CsCl-type AuCs | PBE+SOC | cell volume per atom: 41.6 Å³/atom; vs experimental value: volume = 38.71 Å³/atom (diffraction)
orthorhombic TiSiO4 (#65) | PET-MAD-S 1.6 (machine-learned potential) | arithmetic mean of the Voigt and Reuss shear moduli: 151.6 GPa | VRH-averaged elastic modulus E: 379.7 GPa
double perovskite Ba2MgWO6 (Fm-3m) | optB88-vdW | cell volume per atom: 13.6 Å³/atom; vs experimental value: volume = 13.32 Å³/atom (diffraction)
tetragonal Ni6FeMn (#123) | DFT-r2SCAN | magnetic moment per atom: 0.96 μB/atom
GeSi15 (Amm2) | GFN1-xTB (tight binding) | cell volume per atom: 22.1 Å³/atom
rhombohedral ZrMg2GeO6 (#146) | LAK (remark: doubtful) | hole effective mass (harmonic mean over directions): 1.775 m_0
tetragonal ZrSe2 (#137) | DFT (LDA) | calculated band-gap energy: 0.28 eV; vs experimental value: ZrSe2 (P-3m1): band gap = 1.18 eV
orthorhombic Cr2NbSi6 (#21) | DFT (LDA) | DOS near E_F (about ±0.2 eV): 0.445 states/eV per atom
Pd2InSb (P21), on the lattice of Ni2InSb | DFT-r2SCAN | DOS near E_F (about ±0.2 eV): 0.258 states/eV per atom
AgTl2CrF6 (Fm-3m) | PBE+U | magnetic moment per atom: 0.30 μB/atom
orthorhombic tridymite (SiO2) (C2221), +4.5% uniaxial strain along [010] | DFT-r2SCAN | calculated band-gap energy: 6.18 eV; vs experimental value: unstrained SiO2 (phase not stated): band gap = 9.0 eV (indirect)
zinc-blende ZnS, +1% uniaxial strain along [110] | GW (G₀W₀@PBE) | calculated band-gap energy: 3.08 eV; vs experimental value: unstrained ZnS (cubic, F-43m): band gap = 3.8 eV (single crystal)
orthorhombic HgAg2Sr (#63) | DFT-PBE | longest center-to-vertex distance in the Sr coordination polyhedron: 4.179 angstrom
Pb2Si3C4Ge (P3m1), +1.5% biaxial strain in the (0001) plane | revPBE | DOS near E_F (about ±0.2 eV): 0.159 states/eV per atom
WSSe, 2D sheet, -0.75% biaxial strain in its plane | DFT-HSE06 | calculated direct gap E_g,dir: 2.466 eV
rhombohedral CuCo (#166) | MEAM (force field) | elastic-constant Debye temperature T_D: 408.9 K
TaS2, 2D sheet, +3% biaxial strain in its plane | DFT (LDA) | DOS near E_F (about ±0.2 eV): 0.557 states/eV per atom | strain energy per atom: 21.16 meV per atom | mean normal membrane stress (tension positive): 3.390 N/m
tetragonal NiCoSi4 (#123), -4.5% biaxial strain in the (001) plane | DFT-r2SCAN | DOS near E_F (about ±0.2 eV): 0.162 states/eV per atom | strain energy per atom: 40.05 meV per atom | mean biaxial stress (tension positive): -11.60 GPa
fluorite-type SnO2 | SevenNet-l3i5 (machine-learned potential) | cell volume per atom: 11.3 Å³/atom; vs experimental value: SnO2 (P42/mnm): volume = 11.91 Å³/atom (diffraction)
SnSi4C5 (P3m1) | MACE-MPA-0+D3(BJ) (machine-learned potential) | frequency of the lowest Γ-point optical mode (negative values denote imaginary frequencies): 93.65 cm⁻¹
ZrTa2C3 (P-3m1) | DFT-PBEsol | heat of formation: -0.80 eV atom⁻¹
zircon-type LuPO4 (#141), at 15 GPa | PBE0@PBE | calculated direct gap E_g,dir: 9.460 eV; vs experimental value: LuPO4 (I41/amd) at ambient pressure: optical gap = 8.6 eV (host exciton creation energy)
orthorhombic K2SiO3 (#36) | DFT-r2SCAN (remark: doubtful) | hole effective mass (harmonic mean over directions): 4.913 m_0
cubic TiCa2SiO6 (#225), +2.4% uniaxial strain along [001] | DFT (LDA) | cell volume per atom: 10.0 Å³/atom; vs experimental value: unstrained TiCa2SiO6 (Fm-3m): volume = 10.17 Å³/atom (diffraction)
LaNi2Sn2 (I4/mmm), at 8 GPa | DFT (LDA) | cell volume per atom: 18.5 Å³/atom
NbNiSi (F-43m), at 1.5 GPa | DFT (LDA) | frequency of the lowest Γ-point optical mode (negative values denote imaginary frequencies): 270.0 cm⁻¹
rhombohedral ScSb3Te6 (#160) | PBE+D3(BJ) (remark: doubtful: the gap is so narrow that the bands may be inverted) | electron effective mass: 0.65 m_0
monoclinic PtTiS4 (#10) | PBE+D3(BJ) (remark: doubtful: the gap is so narrow that the bands may be inverted) | electron effective mass: 0.38 m_0
MgZn3S4 (Pm-3m), at 7.5 GPa | DFT-PBEsol (remark: doubtful) | DOS near E_F (about ±0.2 eV): 0.087 states/eV per atom
monoclinic PtVTe4 (#10), +0.75% uniaxial strain along [001] | PBE+D3(BJ) | longest center-to-vertex distance in the Te coordination polyhedron: 2.745 angstrom | mean strain normal to the load axis: -0.300 %
rhombohedral TiBaO3, at 4 GPa | PET-MAD-S 1.6 (machine-learned potential) | cell volume per atom: 12.6 Å³/atom; vs experimental value: TiBaO3 (R3m) at ambient pressure: volume = 12.84 Å³/atom (diffraction)
tetragonal BiCuO2 (#99) | DFT-r2SCAN | DOS near E_F (about ±0.2 eV): 0.184 states/eV per atom | average Fermi velocity: 5.098 10⁵ m/s